r2SCAN run on Li29Mg6Ni4 [I4/mmm] (remark: the magnetic order is undecided) finished: max. atomic moment = 0.36 μ_B, spontaneous magnetization = 0.01 T, magnitude of the spin polarization at the Fermi level = 2 %, energy advantage of parallel spin alignment over the best alternative arrangement = 0.0 meV per magnetic atom
r2SCAN run on Ti-Fe-Rh compound Ti2FeRh [Fm-3m, #225] finished: max. atomic moment = 1.89 μ_B, spontaneous magnetization = 0.17 T, magnitude of the spin polarization at the Fermi level = 44 %, energy advantage of parallel spin alignment over the best alternative arrangement = 33 meV per magnetic atom
r2SCAN run on silver mercury ruthenium oxide AgHgRu2O7 [Imma, #74] (remark: the magnetic order is undecided) finished: max. atomic moment = 1.19 μ_B, spontaneous magnetization = 0.00 T, magnitude of the spin polarization at the Fermi level = 0.00 %, energy advantage of parallel spin alignment over the best alternative arrangement = -34 meV per magnetic atom
r2SCAN+rVV10 run on BrFeN70W4 [P1, #1] finished: max. atomic moment = 3.36 μ_B, spontaneous magnetization = 0.00 T, energy advantage of parallel spin alignment over the best alternative arrangement = -7 meV per magnetic atom
r2SCAN+U run on CoO12Rb2Te3 [R-3m, #166] finished: max. atomic moment = 0.99 μ_B, spontaneous magnetization = 0.00 T, energy advantage of parallel spin alignment over the best alternative arrangement = -2 meV per magnetic atom
r2SCAN+rVV10 run on Ba-Ca-Bi compound Ba3Ca2Bi3 [P6_3/mcm, #193] finished: max. atomic moment = 0.07 μ_B, spontaneous magnetization = 0.04 T, magnitude of the spin polarization at the Fermi level = 19 %
r2SCAN+U+rVV10 run on Co4O9Te2 [P-3, #147] (remark: the magnetic order is undecided) finished: max. atomic moment = 2.62 μ_B, spontaneous magnetization = 0.39 T, energy advantage of parallel spin alignment over the best alternative arrangement = -11 meV per magnetic atom
r2SCAN run on cobalt copper telluride Co2CuTe [P-3m1, #164] (remark: the magnetic order is undecided) finished: max. atomic moment = 2.08 μ_B, spontaneous magnetization = 0.64 T, magnitude of the spin polarization at the Fermi level = 19 %
HSE06+D3 run on tolbachite (Cl2Cu) finished: max. atomic moment = 0.65 μ_B, spontaneous magnetization = 0.00 T, energy advantage of parallel spin alignment over the best alternative arrangement = -3 meV per magnetic atom; vs experiment: ordered moment 0.5 μB (monoclinic layered, for Cu, 2 K, neutron powder diffraction)
r2SCAN run on CeB2C2 [P4/mbm] finished: max. atomic moment = 0.80 μ_B, spontaneous magnetization = 0.00 T, magnitude of the spin polarization at the Fermi level = 0.00 %, energy advantage of parallel spin alignment over the best alternative arrangement = -8 meV per magnetic atom; vs experiment: ordered moment 1.5 μB (for Ce, 4.7 K, neutron powder diffraction)
r2SCAN+rVV10 run on scandium zirconium zinc antimonide Sc2Zr3ZnSb3 [P6_3/mcm, #193] finished: max. atomic moment = 0.30 μ_B, spontaneous magnetization = 0.00 T, magnitude of the spin polarization at the Fermi level = 0.00 %, energy advantage of parallel spin alignment over the best alternative arrangement = -15 meV per magnetic atom
r2SCAN run on MnRuIrSn [F-43m] finished: max. atomic moment = 3.92 μ_B, spontaneous magnetization = 0.00 T, magnitude of the spin polarization at the Fermi level = 0.00 %, energy advantage of parallel spin alignment over the best alternative arrangement = -17 meV per magnetic atom
r2SCAN+U run on Cr3LiMgO8V [R3m, #160] finished: max. atomic moment = 2.40 μ_B, spontaneous magnetization = 0.00 T, energy advantage of parallel spin alignment over the best alternative arrangement = -16 meV per magnetic atom
r2SCAN run on CsCl-type BeNi (remark: the magnetic order is undecided) finished: max. atomic moment = 0.08 μ_B, spontaneous magnetization = 0.05 T, magnitude of the spin polarization at the Fermi level = 31 %, energy advantage of parallel spin alignment over the best alternative arrangement = 1 meV per magnetic atom
r2SCAN+U run on FeZrF6 [Immm] finished: max. atomic moment = 3.51 μ_B, spontaneous magnetization = 0.00 T, energy advantage of parallel spin alignment over the best alternative arrangement = -1 meV per magnetic atom
r2SCAN run on cobalt telluride Co10Te3 [P6_3/mmc, #194] finished: max. atomic moment = 2.09 μ_B, spontaneous magnetization = 1.15 T, magnitude of the spin polarization at the Fermi level = 49 %, energy advantage of parallel spin alignment over the best alternative arrangement = 29 meV per magnetic atom
r2SCAN run on titanium cobalt aluminum silicide Ti2Co2AlSi [P2_1/m, #11] finished: max. atomic moment = 0.86 μ_B, spontaneous magnetization = 0.02 T, magnitude of the spin polarization at the Fermi level = 7 %
r2SCAN run on V-Ru-Au compound V4RuAu2 [I4/mmm, #139] finished: max. atomic moment = 1.19 μ_B, spontaneous magnetization = 0.00 T, magnitude of the spin polarization at the Fermi level = 0.00 %, energy advantage of parallel spin alignment over the best alternative arrangement = -44 meV per magnetic atom
r2SCAN+rVV10 run on La23CmCu24Bi32 [I-4, #82] (remark: the magnetic order is undecided) finished: max. atomic moment = 6.85 μ_B, spontaneous magnetization = 0.04 T, energy advantage of parallel spin alignment over the best alternative arrangement = 0.0 meV per magnetic atom
r2SCAN run on zirconium osmium telluride Zr5OsTe3 [Pnma, #62] (remark: the magnetic order is undecided) finished: max. atomic moment = 0.15 μ_B, spontaneous magnetization = 0.02 T, magnitude of the spin polarization at the Fermi level = 22 %, energy advantage of parallel spin alignment over the best alternative arrangement = 0.0 meV per magnetic atom
HSE06 run on AlBaBiMn3O7 [P31c, #159] (remark: the magnetic order is undecided) finished: max. atomic moment = 4.00 μ_B, spontaneous magnetization = 0.00 T, energy advantage of parallel spin alignment over the best alternative arrangement = -80 meV per magnetic atom
OFR2 run on zinc-blende MnN [F-43m, #216] finished: max. atomic moment = 1.63 μ_B, spontaneous magnetization = 0.00 T, magnitude of the spin polarization at the Fermi level = 0.00 %, energy advantage of parallel spin alignment over the best alternative arrangement = -53 meV per magnetic atom; vs experiment: MnN (θ, tetragonally distorted rocksalt, I4/mmm): ordered moment 3.3 μB (for Mn, 298 K, neutron powder diffraction)
r2SCAN+U run on Ca2MgV4Si8O22F2 [C2/m] finished: max. atomic moment = 2.25 μ_B, spontaneous magnetization = 0.00 T, energy advantage of parallel spin alignment over the best alternative arrangement = -80 meV per magnetic atom
r2SCAN run on MnCdZn14Ge16As24P8 [P1] finished: max. atomic moment = 4.01 μ_B
r2SCAN run on yttrium cobalt silicide Y2Co9Si [Immm, #71] finished: max. atomic moment = 1.87 μ_B, spontaneous magnetization = 1.00 T, magnitude of the spin polarization at the Fermi level = 57 %, energy advantage of parallel spin alignment over the best alternative arrangement = 72 meV per magnetic atom
r2SCAN run on MoO12ReSr2TcTl [P2/c, #13] (remark: the magnetic order is undecided) finished: max. atomic moment = 0.42 μ_B, spontaneous magnetization = 0.04 T, energy advantage of parallel spin alignment over the best alternative arrangement = 0.0 meV per magnetic atom
r2SCAN run on barium ruthenium oxide BaRuO3 [Pmn2_1, #31] finished: max. atomic moment = 0.69 μ_B, spontaneous magnetization = 0.00 T, energy advantage of parallel spin alignment over the best alternative arrangement = -29 meV per magnetic atom; vs experiment: BaRuO3 (3C cubic perovskite, Pm-3m): saturation moment per atom 0.16 μB
r2SCAN run on KTi3Mo10S26 [P-6] (remark: the magnetic order is undecided) finished: max. atomic moment = 0.33 μ_B, spontaneous magnetization = 0.04 T, magnitude of the spin polarization at the Fermi level = 25 %, energy advantage of parallel spin alignment over the best alternative arrangement = -1 meV per magnetic atom
r2SCAN run on MoN8O24Sr15Ta8 [P1, #1] (remark: the magnetic order is undecided) finished: max. atomic moment = 1.94 μ_B, spontaneous magnetization = 0.06 T, energy advantage of parallel spin alignment over the best alternative arrangement = 0.0 meV per magnetic atom
r2SCAN+U+rVV10 run on T-CuO finished: max. atomic moment = 0.65 μ_B, spontaneous magnetization = 0.00 T, energy advantage of parallel spin alignment over the best alternative arrangement = -149.5 meV per magnetic atom; vs experiment: CuO (C2/c): ordered moment 0.65 μB (for Cu)
r2SCAN+U run on zinc indium vanadium oxide ZnIn3V4O16 [P2/m, #10] finished: max. atomic moment = 0.10 μ_B, spontaneous magnetization = 0.04 T, magnitude of the spin polarization at the Fermi level = 95 %
r2SCAN run on titanium bismuth oxide Ti2BiO [Cmcm, #63] (remark: the magnetic order is undecided) finished: max. atomic moment = 0.19 μ_B, spontaneous magnetization = 0.00 T, magnitude of the spin polarization at the Fermi level = 0.00 %, energy advantage of parallel spin alignment over the best alternative arrangement = -5 meV per magnetic atom